Computed values

[GGA-PBE] orthorhombic WCoP (Pnma, No. 62), Ni_Co, 1 in 8: a = 5.785 angstrom, b-axis length = 3.755 angstrom, lattice parameter c = 6.764 angstrom, mean distance between the dopant and its 4 nearest neighbours = 2.292 angstrom, relative variation of the volume per atom = 0.250 %
[r2SCAN meta-GGA] rocksalt tin antimonide, Mg_Sn, 1 in 16: a = 6.125 angstrom, mean distance between the dopant and its 6 nearest neighbours = 3.038 angstrom, relative variation of the volume per atom = -0.613 %
[PBE+D3(BJ)] WMoTe4 (P21/m), P substituting for Te (site 4 of 4), 12.5% P: a = 6.282 angstrom, b-axis length = 3.428 angstrom, mean distance between the dopant and its 3 nearest neighbours = 2.481 angstrom, relative variation of the volume per atom = -3.174 %
[GGA-PBEsol] Cr3Si-type triniobium aluminide, Ta_Nb, 1 in 24: a = 5.141 angstrom, mean distance between the dopant and its 14 nearest neighbours = 2.979 angstrom, relative variation of the volume per atom = 0.054 %
[GGA-PBEsol] orthorhombic SnCuAg2 (Pmn2_1, No. 31): a = 4.602 angstrom, b-axis length = 4.994 angstrom, lattice parameter c = 5.841 angstrom
[GGA-PBEsol] rhombohedral AlGaIn2S6 (R3, No. 146), Sn_In (site 1 of 2), 1 in 6: a = 6.324 angstrom, lattice parameter c = 17.20 angstrom, mean distance between the dopant and its 6 nearest neighbours = 2.686 angstrom, relative variation of the volume per atom = 0.928 %
[GGA-PBE] rhombohedral Al2Hf5C3 (R-3m, No. 166): a = 3.283 angstrom, lattice parameter c = 51.13 angstrom
[GGA-PBE] tetragonal WGeSi (I4mm, No. 107): a = 3.286 angstrom, lattice parameter c = 8.080 angstrom, mass density = 10.83 g/cc, average nearest-neighbor distance ⟨dNN⟩ = 2.646 angstrom, shortest interatomic distance d_min = 2.643 angstrom
[GGA-PBEsol] tetragonal MnCaSi (P4/nmm, No. 129): a = 3.892 angstrom, lattice parameter c = 7.575 angstrom; vs expt.: a = 4.172, c = 7.121 Å (powder, neutron diffraction at low temperature)
[r2SCAN meta-GGA] hexagonal AuCaAs (P6_3/mmc, No. 194), La_Ca, 25% La: a = 4.415 angstrom, lattice parameter c = 8.124 angstrom, mean distance between the dopant and its 12 nearest neighbours = 3.290 angstrom, relative variation of the volume per atom = 1.865 %
[GGA-PBE] tetragonal In5P4As (I-4m2, No. 119), Cd_In (site 2 of 3), 10% Cd: a = 4.229 angstrom, lattice parameter c = 30.18 angstrom, mean distance between the dopant and its 4 nearest neighbours = 2.587 angstrom, relative variation of the volume per atom = -0.252 %
[GGA-PBEsol] trigonal NaCs2Br3 (P-3m1, No. 164): a = 4.732 angstrom, lattice parameter c = 12.03 angstrom, mass density = 3.763 g/cc, average nearest-neighbor distance ⟨dNN⟩ = 3.330 angstrom, shortest interatomic distance d_min = 3.121 angstrom
[r2SCAN meta-GGA] monoclinic Zn2CdO3 (P2_1, No. 4), Ga_Zn (site 2 of 2), 1 in 8: a = 3.318 angstrom, b-axis length = 5.329 angstrom, lattice parameter c = 9.097 angstrom, mean distance between the dopant and its 4 nearest neighbours = 1.883 angstrom, relative variation of the volume per atom = 0.397 %
[r2SCAN meta-GGA] Si5C2Ge3 (Cm): a = 11.72 angstrom, b-axis length = 3.569 angstrom, lattice parameter c = 8.848 angstrom
[r2SCAN meta-GGA] orthorhombic Nb2TaN3 (Amm2, No. 38): a = 2.881 angstrom, b-axis length = 2.949 angstrom, lattice parameter c = 15.32 angstrom, mass density = 10.43 g/cc, average nearest-neighbor distance ⟨dNN⟩ = 2.222 angstrom, average distance from Ta to its 6 nearest neighbors = 2.220 angstrom
[GGA-PBEsol] monoclinic Cd5S3Se2 (Cm, No. 8): a = 7.246 angstrom, b-axis length = 4.183 angstrom, lattice parameter c = 17.27 angstrom